compound & symmetry & system & theory & remark & result & experiment \\
\hline
NiO & R-3m & - & DFT (PBEsol) & - & elastic stiffness constant C$_{44}$ 103.1 GPa; largest on-site spin moment 1.263 μB; ν (Hill average) 0.346; isotropic aggregate V$_P$ 6.784 km/s; isotropic aggregate V$_S$ 3.294 km/s; elastic-constant Debye temperature T$_D$ 535.0 K & ordered moment = 2 μB (rhombohedral, for Ni, neutron diffraction), Poisson's ratio = 0.278 (trigonal, single crystal, 296 K, Hill average from single-crystal constants, ultrasonic pulse), longitudinal speed of sound = 6.58 km/s (trigonal, single crystal, 296 K, Hill average from single-crystal constants, ultrasonic pulse), transverse speed of sound = 3.651 km/s (trigonal, single crystal, 296 K, Hill average from single-crystal constants, ultrasonic pulse), Debye temperature = 579.2 K (trigonal, single crystal, 296 K, from elastic constants, ultrasonic pulse) \\
CrCuAsI & R3m & - & PET-OMat-S (machine-learned potential) & - & elastic stiffness constant C$_{44}$ 18.19 GPa; ν (Hill average) 0.345; isotropic aggregate V$_P$ 3.582 km/s; isotropic aggregate V$_S$ 1.744 km/s; elastic-constant Debye temperature T$_D$ 206.0 K & - \\
MnGe$_3$Se$_3$Te & P4/mmm & - & MACE-MPA-0 (machine-learned potential) & not the ground state & elastic stiffness constant C$_{44}$ 22.02 GPa; ν (Hill average) 0.271; isotropic aggregate V$_P$ 4.287 km/s; isotropic aggregate V$_S$ 2.402 km/s; elastic-constant Debye temperature T$_D$ 279.8 K & - \\
TaSi$_5$C$_6$ & P3m1 & - & MACE-MPA-0 (machine-learned potential) & - & elastic stiffness constant C$_{44}$ 95.65 GPa; ν (Hill average) 0.257; isotropic aggregate V$_P$ 8.737 km/s; isotropic aggregate V$_S$ 4.998 km/s; elastic-constant Debye temperature T$_D$ 739.1 K & - \\
Pb$_2$SbCl & P3m1 & - & PET-MAD-S 1.6 (machine-learned potential) & - & elastic stiffness constant C$_{44}$ 0.60 GPa; ν (Hill average) 0.438 & - \\
VTaN$_2$ & P$\bar{6}$m2 & - & PET-OMAD-S (machine-learned potential) & - & elastic stiffness constant C$_{44}$ 197.4 GPa; ν (Hill average) 0.219; isotropic aggregate V$_P$ 7.292 km/s; isotropic aggregate V$_S$ 4.375 km/s; elastic-constant Debye temperature T$_D$ 678.2 K & - \\
Zn$_4$Hg$_4$S$_7$Se & P3m1 & - & PET-OMat-S (machine-learned potential) & - & elastic stiffness constant C$_{44}$ 20.67 GPa & - \\
InAl2Bi3 & P3m1 & on the lattice of InAl2Sb3 & PET-OMat-S (machine-learned potential) & - & elastic stiffness constant C$_{44}$ 14.73 GPa; ν (Hill average) 0.369 & - \\
Ti$_2$CaEuO$_6$ & P4/mmm & - & MACE-MPA-0 (machine-learned potential) & - & elastic stiffness constant C$_{44}$ 97.03 GPa & - \\
Al$_2$CoNb & P4/mmm & - & PET-OMat-S (machine-learned potential) & - & elastic stiffness constant C$_{44}$ 101.3 GPa; ν (Hill average) 0.298; isotropic aggregate V$_P$ 6.572 km/s; isotropic aggregate V$_S$ 3.525 km/s; elastic-constant Debye temperature T$_D$ 479.7 K & - \\
ordered AlP$_{0.5}$Sb$_{0.5}$ & P$\bar{4}$m2 & - & MACE-MPA-0 (machine-learned potential) & - & elastic stiffness constant C$_{44}$ 44.76 GPa & - \\
Ir2Cu & I4/mcm & - & MACE-MPA-0 (machine-learned potential) & - & elastic stiffness constant C$_{44}$ 107.2 GPa & - \\
Pt3Zn & Pm-3m & on the lattice of Pt3Sn & DFT (PBEsol) & - & elastic stiffness constant C$_{44}$ 61.89 GPa; ν (Hill average) 0.342; isotropic aggregate V$_P$ 3.478 km/s; isotropic aggregate V$_S$ 1.703 km/s; elastic-constant Debye temperature T$_D$ 225.6 K & - \\
Cs2Cd3N2Se & P6/mmm & - & DFT (PBE) & doubtful & elastic stiffness constant C$_{44}$ 2.28 GPa; ν (Hill average) 0.402; isotropic aggregate V$_P$ 2.605 km/s; isotropic aggregate V$_S$ 1.055 km/s; elastic-constant Debye temperature T$_D$ 106.2 K & - \\
alpha-Cr & - & - & DFT (PBEsol) & - & elastic stiffness constant C$_{44}$ 106.6 GPa; ν (Hill average) 0.295; isotropic aggregate V$_P$ 7.730 km/s; isotropic aggregate V$_S$ 4.171 km/s; elastic-constant Debye temperature T$_D$ 619.7 K & C44 = 99 GPa (bcc, 298 K), Poisson's ratio = 0.21 (isotropic), longitudinal speed of sound = 6.65 km/s (isotropic), transverse speed of sound = 4.03 km/s (polycrystal, 293 K), Debye temperature = 630 K (calorimetric, low-temperature limit) \\
rock-salt NbC & - & - & DFT (PBE) & - & elastic stiffness constant C$_{44}$ 170.8 GPa; ν (Hill average) 0.222; isotropic aggregate V$_P$ 8.650 km/s; isotropic aggregate V$_S$ 5.170 km/s; elastic-constant Debye temperature T$_D$ 761.1 K & C44 = 150 GPa (rock salt, single crystal), Poisson's ratio = 0.22 (298 K), Debye temperature = 637 K (NaCl type, 298 K, diffraction, X-ray Debye-Waller factors) \\
Sn$_2$LaKO$_6$ & P4/mmm & - & MACE-MPA-0 (machine-learned potential) & - & elastic stiffness constant C$_{44}$ 72.86 GPa & - \\
LaSm & P4/mmm & - & SevenNet-0 (machine-learned potential) & - & elastic stiffness constant C$_{44}$ 3.64 GPa; ν (Hill average) 0.434; isotropic aggregate V$_P$ 2.290 km/s; isotropic aggregate V$_S$ 0.779 km/s; elastic-constant Debye temperature T$_D$ 80.21 K & - \\
W3ZrN4 & P3m1 & - & PET-OMat-S (machine-learned potential) & - & elastic stiffness constant C$_{44}$ 33.56 GPa & - \\
Sc$_2$LaN$_3$ & P$\bar{3}$m1 & constrained to the YSc$_2$N$_3$ lattice & DFT (PBEsol) & - & elastic stiffness constant C$_{44}$ 158.1 GPa & - \\
ZrTaCSi & R3m & - & SevenNet-0 (machine-learned potential) & - & elastic stiffness constant C$_{44}$ 88.05 GPa; ν (Hill average) 0.323; isotropic aggregate V$_P$ 5.474 km/s; isotropic aggregate V$_S$ 2.799 km/s; elastic-constant Debye temperature T$_D$ 377.6 K & - \\
InN & - & - & PET-OMat-S (machine-learned potential) & - & elastic stiffness constant C$_{44}$ 51.26 GPa; ν (Hill average) 0.298; Vickers hardness predicted by an empirical model 8.402 GPa; isotropic aggregate V$_P$ 5.391 km/s; isotropic aggregate V$_S$ 2.893 km/s; elastic-constant Debye temperature T$_D$ 381.0 K & nanoindentation hardness = 8.8 GPa (295 K, nanoindentation on the basal faces), Debye temperature = 660 K (wurtzite, calorimetric, calorimetry); InN (P63mc): C44 = 55 GPa (film, grazing-incidence inelastic x-ray scattering) \\
SrScCu10 & P6/mmm & - & SevenNet-0 (machine-learned potential) & - & elastic stiffness constant C$_{44}$ 31.97 GPa & - \\
NbCrN$_2$ & P4/mmm & - & MACE-MPA-0 (machine-learned potential) & - & elastic stiffness constant C$_{44}$ 22.84 GPa; ν (Hill average) 0.386 & - \\
Al$_2$Mg$_3$S$_6$ & R3 & - & SevenNet-l3i5 (machine-learned potential) & - & elastic stiffness constant C$_{44}$ 17.15 GPa; ν (Hill average) 0.290; isotropic aggregate V$_P$ 5.545 km/s; isotropic aggregate V$_S$ 3.015 km/s; elastic-constant Debye temperature T$_D$ 349.0 K & - \\
β′-MgAg & - & - & SCAN & - & elastic stiffness constant C$_{44}$ 56.69 GPa & C44 = 48 GPa (B2, single crystal, 298 K) \\
ordered GeS$_{1.75}$Se$_{0.25}$ & P3m1 & - & PET-MAD-S 1.6+D3(BJ) (machine-learned potential) & - & elastic stiffness constant C$_{44}$ 10.96 GPa; ν (Hill average) 0.281 & - \\
hcp Cu & P6$_3$/mmc & - & EAM (force field) & - & elastic stiffness constant C$_{44}$ 29.26 GPa; ν (Hill average) 0.357; isotropic aggregate V$_P$ 4.799 km/s; isotropic aggregate V$_S$ 2.261 km/s; elastic-constant Debye temperature T$_D$ 331.1 K & Cu (Fm-3m): Poisson's ratio = 0.343 (rolled), longitudinal speed of sound = 4.76 km/s (293 K, ultrasonic), transverse speed of sound = 2.27 km/s (298 K); Cu (fcc, Fm-3m): Debye temperature = 343 K \\
Cd2SeTe & P-4m2 & - & Stillinger-Weber (force field) & - & elastic stiffness constant C$_{44}$ 28.76 GPa; ν (Hill average) 0.281; isotropic aggregate V$_P$ 3.702 km/s; isotropic aggregate V$_S$ 2.044 km/s; elastic-constant Debye temperature T$_D$ 216.5 K & - \\
half-Heusler PtHfGe & - & - & DFT (PBE) & - & elastic stiffness constant C$_{44}$ 77.53 GPa; ν (Hill average) 0.322; isotropic aggregate V$_P$ 4.291 km/s; isotropic aggregate V$_S$ 2.199 km/s; elastic-constant Debye temperature T$_D$ 272.1 K & - \\
SeI2 & P42/mnm & - & r2SCAN+D3(BJ) & - & elastic stiffness constant C$_{44}$ -0.72 GPa & - \\
MoSiC$_2$ & P$\bar{4}$m2 & - & SevenNet-0 (machine-learned potential) & - & elastic stiffness constant C$_{44}$ 25.96 GPa & - \\